First-principles data

Compound  Symmetry  Case  Method  Remark  Result  experiment
hafnium ditelluride  P-3m1, No. 164  +1.2% [0001] uniaxial strain  PBE+D3(BJ)  -  density of states within about 0.2 eV of the Fermi level 0.300 states/eV per atom; mean Fermi velocity 5.135 10⁵ m/s; energy relative to the unstrained cell 0.612 meV/atom; uniaxial stress, positive in tension 0.576 GPa  -
Pb2ZrHfO6  Pmm2, No. 25  -  r2SCAN meta-GGA  doubtful  hole mass (harmonic mean over directions) 0.606 m_e  -
cristobalite-like boron phosphate  -  -0.5% [110] uniaxial strain  DFT (PBE)  doubtful  hole mass (harmonic mean over directions) 3.845 m_e  -
HfNi4Sn  F-43m, No. 216  under biaxial strain of +2% in the (001) plane  DFT (PBEsol)  -  volume 13.4 Å³/atom  -
cubic cesium lead fluoride  -  +1% [111] uniaxial strain  DFT-LDA  -  lattice constant a 4.720 Å; density 6.271 g/cm³; mean distance to the nearest neighbour 2.552 Å; shortest distance from F to its first shell of neighbours 2.360 Å; longest distance from F to its first shell of neighbours 2.360 Å; mean transverse strain -0.417 %  unstrained CsPbF3 (Pm-3m): a = 4.8 Å (diffraction), density = 6 g/cm³
Ga3B3N5As  Cm  +2.4% uniaxial strain along [100]  SevenNet-l3i5+D3(BJ) (machine-learned potential)  -  energy relative to the unstrained cell 1.612 meV/atom; uniaxial stress, positive in tension 1.921 GPa  -
InB3P4  P-43m, No. 215  -  DFT (PBEsol)  doubtful  shear modulus (Hill average) 71.24 GPa; Young's modulus (Hill average) 179.7 GPa; elastic constant C11 207.3 GPa; elastic constant C12 84.21 GPa; elastic constant C44 78.54 GPa; Poisson's ratio (Hill average) 0.261  -
beta′-AuZn  -  strained +4.5% in shear between [001] and [110]  AM05  -  calculated band gap 0.00 eV  unstrained AuZn (CsCl type, Pm-3m): band gap = 0 eV (a metal, no gap)
chalcostibite-type copper antimony diselenide  -  under biaxial strain of +3% in the (001) plane  r2SCAN meta-GGA  -  calculated smallest direct gap 0.532 eV  -
Hg3In2S6  P3m1, No. 156  under uniaxial strain of +3% in the [11-20] direction, other dimensions fixed  rev-vdW-DF2  -  energy relative to the unstrained cell 4.557 meV/atom; uniaxial stress, positive in tension 1.991 GPa  -
CsPt2Se3  R-3m, No. 166  under biaxial strain of +0.5% in the (0001) plane  DFT (PBE)  -  lattice constant a 7.586 Å; lattice constant c 21.74 Å; density 6.990 g/cm³; mean distance to the nearest neighbour 2.678 Å; shortest distance from Pt to its first shell of neighbours 2.478 Å; longest distance from Pt to its first shell of neighbours 2.556 Å  -
Cr4B6O15  P1  -  PBE+U  -  net magnetic moment 0.00 μB/atom  -